CdHgV2O7 (Ima2) by PBE+U → volume per atom 12.2 Å^3/atom
delta-WN (P-6m2), -0.75% biaxial strain in the (0001) plane by AM05 → volume per atom 10.0 Å^3/atom; vs expt.: unstrained WN (P-6m2): volume = 10.23 Å³/atom (diffraction)
SnZnSe2 (I4/mcm) by LDA → volume per atom 20.6 Å^3/atom
SnGeSi4 (P-1), -1% uniaxial strain along [010] by GFN1-xTB (tight binding) → volume per atom 23.6 Å^3/atom
HfGeSi2O8 (P3m1), at 3 GPa by r2SCAN → volume per atom 20.2 Å^3/atom
Ga2Al2P3As (Amm2) by GFN1-xTB (tight binding) → volume per atom 22.0 Å^3/atom
zincblende ZnS (F-43m) by PBEsol → volume per atom 19.2 Å^3/atom; vs expt.: volume = 20.51 Å³/atom (diffraction)
antifluorite Li2S (Fm-3m) by LDA → volume per atom 14.8 Å^3/atom; vs expt.: volume = 15.62 Å³/atom (diffraction)
MoTi (Pm-3m) by PET-OMAD-S (machine-learned potential) → volume per atom 15.3 Å^3/atom
CoPdGe2Si2 (R-3m) by PBEsol → volume per atom 15.0 Å^3/atom
V3In9Si (P63/mmc) by PBE → volume per atom 20.9 Å^3/atom
In2GaN3 (Imm2) by PBEsol → volume per atom 14.0 Å^3/atom
Ga3PSb2 (F222) by PBE → volume per atom 26.7 Å^3/atom
Ag5CuSn2 (Pm), -0.5% uniaxial strain along [001] by PBEsol → volume per atom 17.5 Å^3/atom
ZrW2MoN4 (P3m1), +1% uniaxial strain along [11-20] by PBEsol → volume per atom 10.4 Å^3/atom
Nb2WMoS8 (Pmm2), +1% biaxial strain in the (010) plane by PBE+D3(BJ) → volume per atom 18.3 Å^3/atom
NaBi2 (Fd-3m) by PBE → volume per atom 34.8 Å^3/atom
BaCaTi2O6 (P4mm), +2% biaxial strain in the (001) plane by rigid-ion Morse (force field) (remark: doubtful) → volume per atom 12.4 Å^3/atom
GeSiCSn (P3m1), -1.6% uniaxial strain along [11-20] by PET-OMat-S (machine-learned potential) → volume per atom 18.8 Å^3/atom
Co5Ag6Cu (P3m1) by PBE → volume per atom 14.6 Å^3/atom
ScAlN2 (R-3m), +2% biaxial strain in the (0001) plane by PBE → volume per atom 10.4 Å^3/atom
TaCo2Al (P4/mmm) by r2SCAN → volume per atom 12.6 Å^3/atom
In5GaN6 (P3m1), +0.5% uniaxial strain along [0001] by LDA → volume per atom 14.6 Å^3/atom
delta2-MoN, -1.2% uniaxial strain along [0001] by LDA → volume per atom 9.7 Å^3/atom; vs expt.: unstrained MoN (P63mc): volume = 10.01 Å³/atom (diffraction)
GaInN2 (P3m1) by optB88-vdW → volume per atom 14.1 Å^3/atom
Ge5C7 (Cm), -1.5% biaxial strain in the (010) plane by PBEsol → volume per atom 12.0 Å^3/atom
CuCdInO3 (P3m1) by MACE-MPA-0 (machine-learned potential) → volume per atom 12.9 Å^3/atom
Fe2RhPd (P4/mmm) by MACE-MPA-0 (machine-learned potential) (remark: not the ground state) → volume per atom 13.8 Å^3/atom
B2 IrAl by PBE → volume per atom 13.7 Å^3/atom
PX-phase PbTiO3 by PBEsol → volume per atom 14.5 Å^3/atom; vs expt.: volume = 14.65 Å³/atom (293 K, diffraction)
L11 CoPt by EAM (force field) → volume per atom 12.9 Å^3/atom; vs expt.: CoPt (P4/mmm): volume = 13.34 Å³/atom (diffraction)
hexagonal close-packed Ni, -1.5% biaxial strain in the (0001) plane by PET-OMat-S (machine-learned potential) → volume per atom 10.6 Å^3/atom; vs expt.: unstrained Ni (Fm-3m): volume = 10.94 Å³/atom (293 K, diffraction)